First-principles data

HfY4N5 (I4/m)
functional: DFT-r2SCAN
formation energy: -2.0 eV per atom

Ta2Zn3O8 (C2/c)
functional: DFT-PBEsol
formation energy: -2.2 eV per atom

γ-CuI
functional: PET-MAD-S 1.6 (machine-learned potential)
volume: 27 Å³ per atom
measured: volume = 29.08 Å³/atom (diffraction)

Ba3Hf2MnO9 (P-3m1)
functional: DFT-PBEsol
lattice constant a: 5.719 Å
lattice constant c: 7.010 Å
density: 8.096 g/cm³
mean distance to the nearest neighbour: 2.155 Å
mean distance from Hf to its 6 nearest neighbours: 2.070 Å

InAgLaSr(110) surface (F-43m), 5.5 Å thin film
functional: DFT-HSE06
work function: 2.9 eV

IrB, (11-20) surface slab, ca. 14 Å thick, outermost iridium exchanged for nickel
functional: DFT-HSE06
calculated band gap: 0.0 eV

Sn2AuPd8(100) surface (C2/m), 13.3 Å thin film
functional: PET-OMAD-S (machine-learned potential)
surface energy: 1.4 J/m²

ScTi2Ir9 (P4/mmm), neutral Ir vacancy (site 1 of 4), 48-atom cell, from the pure elements
functional: r²SCAN+rVV10
formation energy: 2.6 eV

bridgmanite (MgSiO3) (Pnma), As-on-Mg substitution, substituted fraction x = 1/8
functional: HISS
calculated gap between filled and empty levels: 3.094 eV
net spin moment of the cell: 1 μB
largest spin moment on one atom: 0.295 μB

Zn2CdMg2Te5(100) surface (I-4m2), 4.4 Å thin film
functional: DFT-r2SCAN
surface energy: 0.3 J/m²

Ga7P3As4 (R3), Cd substituting for Ga (site 3 of 3), 1 in 14
functional: DFT-r2SCAN
lattice constant a: 10.45 Å
lattice constant c: 9.742 Å
mean distance from the doped site to its 4 nearest neighbours: 2.576 Å
change in volume per atom: 1.341 %

ZrY2O5 (C2/c), neutral Y interstitial, 32 atoms per supercell
functional: DFT (LDA)
remark: doubtful: the moment doesn't fit the electron count, so bands are partly filled on this k-mesh
calculated widest gap near the Fermi level: 3.344 eV
calculated gap between filled and empty levels: 0.000 eV